Simulation summary

## eta2-CuAl (C2/m)
r²SCANh results
atomic volume: 13.7 Å³/atom
experiment: volume 14.03 Å³/atom (diffraction)

## monoclinic ordered CuAlTe<sub>0.5</sub>S<sub>1.5</sub> (C2, no. 5)
r2SCAN meta-GGA results
atomic volume: 20.3 Å³/atom

## monoclinic Hf<sub>15</sub>IrGe<sub>16</sub> (Cm, no. 8)
DFT (PBEsol) results
atomic volume: 17.8 Å³/atom

## orthorhombic LaMg<sub>5</sub>Ni<sub>2</sub> (Immm, no. 71)
r2SCAN meta-GGA results
atomic volume: 20.7 Å³/atom

## antiperovskite Eu<sub>3</sub>PbO
r2SCAN meta-GGA results
atomic volume: 25.5 Å³/atom

## tetragonal Fe<sub>7</sub>Ni<sub>3</sub> (P4/mmm, no. 123)
r2SCAN meta-GGA results
atomic volume: 11.5 Å³/atom

## tetragonal KY(SeO<sub>4</sub>)<sub>2</sub> (I-4, no. 82)
r2SCAN meta-GGA results
atomic volume: 12.9 Å³/atom

## Y4Bi8Ta3NbO28 (P2/m)
r²SCANh results
atomic volume: 14.0 Å³/atom

## hexagonal ordered YTe<sub>0.25</sub>Se<sub>0.75</sub> (P6<sub>3</sub>/mmc, no. 194)
r²SCAN+rVV10 results
atomic volume: 24.9 Å³/atom

## trigonal Ni<sub>3</sub>O(OH)<sub>4</sub> (P-3m1, no. 164)
r²SCAN+U+rVV10 results
atomic volume: 7.9 Å³/atom

## DyCr4Al8 (I4/mmm)
DFT-LDA results
atomic volume: 14.6 Å³/atom

## rhombohedral Zn<sub>2</sub>NiSeO<sub>6</sub> (R3, no. 146)
r²SCAN+U results
atomic volume: 10.0 Å³/atom

## orthorhombic Ti<sub>4</sub>InN (Cmcm, no. 63)
r2SCAN meta-GGA results
atomic volume: 15.3 Å³/atom

## tetragonal La<sub>4</sub>Cu<sub>3</sub>Sb<sub>8</sub> (I-42m, no. 121)
r²SCAN+rVV10 results
atomic volume: 26.1 Å³/atom

## monoclinic Mg<sub>16</sub>In<sub>7</sub>SbP<sub>8</sub>N<sub>32</sub> (Cm, no. 8)
r²SCANh results
atomic volume: 11.9 Å³/atom

## orthorhombic NbGaSi (Cmcm, no. 63)
r2SCAN meta-GGA results
atomic volume: 15.4 Å³/atom

## hexagonal Zr<sub>3</sub>Nb<sub>2</sub>Ge<sub>3</sub> (P6<sub>3</sub>/mcm, no. 193)
r2SCAN meta-GGA results
atomic volume: 18.6 Å³/atom

## orthorhombic HfZrN (Pmn2<sub>1</sub>, no. 31)
r2SCAN meta-GGA results
atomic volume: 15.7 Å³/atom

## Ba16Hf3Ti12SiO48 (R3m), no spin
HSE06 hybrid DFT results
atomic volume: 13.1 Å³/atom

## hexagonal Cs<sub>6</sub>K<sub>7</sub> (P6<sub>3</sub>/mmc, no. 194)
r²SCAN+rVV10 results
atomic volume: 94.3 Å³/atom

## rhombohedral NiGeO<sub>3</sub> (R-3, no. 148)
HSE06 hybrid DFT results
atomic volume: 9.6 Å³/atom

## Y36W5SeO72 (P-1)
r2SCAN meta-GGA results
atomic volume: 13.4 Å³/atom

## BaMnGaF7 (C2/c)
r²SCAN+U results
atomic volume: 13.3 Å³/atom
experiment: volume 13.45 Å³/atom (293 K, diffraction)

## chalcopyrite BeSnP<sub>2</sub>
r2SCAN meta-GGA results
atomic volume: 19.9 Å³/atom